At the PET-OMAD-S (machine-learned potential) level, Sc4In3N7 (R-3m, no. 166) (R-3m order with 14% unlike pairs) (remark: without LO-TO splitting) shows a highest zone-center phonon frequency of 636 cm-1.

At the DFT-PBE level, LaAu2Si2 (I4/mmm, no. 139) shows a volume of 20 Å³/atom. Measurements on it find a volume of 19.15 Å³/atom (diffraction).

According to DFT-PBE, TaVC2 (P-6m2, no. 187) has a formation energy of -0.4 eV/atom.

According to DFT-PBEsol, Rh5B4 (P63/mmc) (-1% uniaxial strain along [11-20]) has a volume of 11 Å³/atom. Experiment gives unstrained Rh5B4 (P63/mmc) a volume of 10.72 Å³/atom (diffraction).

According to PET-OMat-S (machine-learned potential), Ti3TaAl8 (Imm2, no. 44) (+1% biaxial strain in the (010) plane) has a volume of 16 Å³/atom.

At the DFT-PBEsol level, BC2As (Pmm2, no. 25) shows a formation energy of 0.6 eV/atom.

According to r2SCAN+D3(BJ)-ATM, Ga4ScAlN6 (Cm) (-1.2% uniaxial strain along [001]) has an energy relative to the unstrained cell of 1.251 meV/atom and a uniaxial stress, positive in tension of -2.796 GPa.

According to SevenNet-0+D3(BJ) (machine-learned potential), ordered NaTa0.5Nb0.5O3 (R3, no. 146) (+1.5% biaxial strain in the (0001) plane) has a lowest optical phonon at the zone centre (negative if imaginary) of 51.22 cm⁻¹.

At the DFT-PBE level, LiPtF6 (R-3, no. 148) shows a volume of 13 Å³/atom.

According to PET-OMAD-S (machine-learned potential), NbC (P-6m2) has an elastic constant C44 of 68.82 GPa.

According to rVV10, C (R-3m) (-0.5% uniaxial strain along [11-20]) has a volume of 9 Å³/atom. In experiments on unstrained C (Fd-3m), the volume is 5.67 Å³/atom (313 K, diffraction).

At the SevenNet-l3i5 (machine-learned potential) level, ScInGa2Se6 (P-3m1, no. 164) shows a lowest optical phonon at the zone centre (negative if imaginary) of 11.98 cm⁻¹.

At the DFT (LDA) level, Ag2NiSn (Pm, no. 6) shows a volume of 16 Å³/atom.

According to LDA+U, HfVO4 (P-4m2, no. 115) has a net magnetic moment of 0.2 μB/atom.

According to MACE-MPA-0 (machine-learned potential), cubic SrTiO3 (Pm-3m, no. 221) has a volume of 12 Å³/atom. Experiment gives SrTiO3 (Pm-3m) a volume of 11.91 Å³/atom (diffraction).

At the HSE06@PBE level, Cs5LiTe3 (P-62m, no. 189) (at 2 GPa) shows a calculated smallest direct gap of 2.029 eV.